Calculations on the B1 ScN (001) surface (film thickness 13.5 Å) with r²SCAN yield an electron affinity (EA) of 3.41 eV.

Calculations on the zinc-blende AlP (110) surface (F-43m, No. 216) (film thickness 9.7 Å) with PW91 yield an electron affinity (EA) of 4.76 eV.

Calculations on the cubic MoCoSi (110) surface (F-43m, No. 216) (film thickness 7.8 Å) with GGA-PBE yield an electron affinity (EA) of 4.72 eV.

Calculations on the trigonal In2AlNP2 (11-20) surface (P3m1, No. 156) (film thickness 3.8 Å) with RPBE yield an electron affinity (EA) of 3.57 eV.

Calculations on a neutral vacancy on the Se sublattice (next to 1 Bi and 5 Sb) in a sheet of BiSb3Se2Te4 (cell size N_atoms = 20) with GGA-PBE yield an electron affinity (EA) of 4.13 eV.

Calculations on the tetragonal KH2N (100) surface (P42/ncm, No. 138) (film thickness 7.4 Å) with GGA-PBEsol yield an electron affinity (EA) of 1.26 eV.

Calculations on the chalcopyrite AgGaSe2 (110) surface (film thickness 6.4 Å) with GGA-PBEsol yield an electron affinity (EA) of 4.30 eV.

Calculations on the rock-salt SrSe (110) surface (Fm-3m, No. 225) (film thickness 15.4 Å) with GGA-PBEsol yield an electron affinity (EA) of 2.36 eV. In the lab, SrSe (Fm-3m) shows an electron affinity of 1.77 eV (temperature dependence of conductivity and thermionic emission).

Calculations on the monoclinic HfTiO4 (001) surface (P21, No. 4) (film thickness 5.1 Å) with LDA+U yield an electron affinity (EA) of 1.80 eV.

Calculations on a sheet of rhombohedral Bi2Te3 (R-3m, No. 166) (layer number N = 1) with optB86b-vdW yield an electron affinity (EA) of 4.46 eV. Experimentally, Bi2Te3 (R-3m) has an electron affinity of 5.2 eV.

Calculations on a sheet of trigonal Hf3TiS8 (P-3m1, No. 164) (2-layer slab) with r²SCAN yield an electron affinity (EA) of 5.58 eV.

Calculations on the trigonal ZnSiN2 (11-20) surface (P3m1, No. 156) (film thickness 9.1 Å) with GGA-PBE yield an electron affinity (EA) of 3.94 eV.

Calculations on the monoclinic YScN2 (010) surface (C2/m, No. 12) (film thickness 8.3 Å) with PW91 yield an electron affinity (EA) of 2.66 eV.

Calculations on the rock-salt AlN (110) surface (film thickness 10.0 Å) with BLYP yield an electron affinity (EA) of 3.08 eV. In the lab, AlN (wurtzite, P63mc) shows an electron affinity of 1.9 eV (298 K).

Calculations on the (110) surface of chalcopyrite AgAlS2 (I-42d) (6.0 Å film) with HSE06 yield an electron affinity (EA) of 4.03 eV.

Calculations on the (11-20) surface of LiNiOS (P3m1) (6.0 Å film) with r²SCAN+rVV10 yield an electron affinity (EA) of 5.15 eV.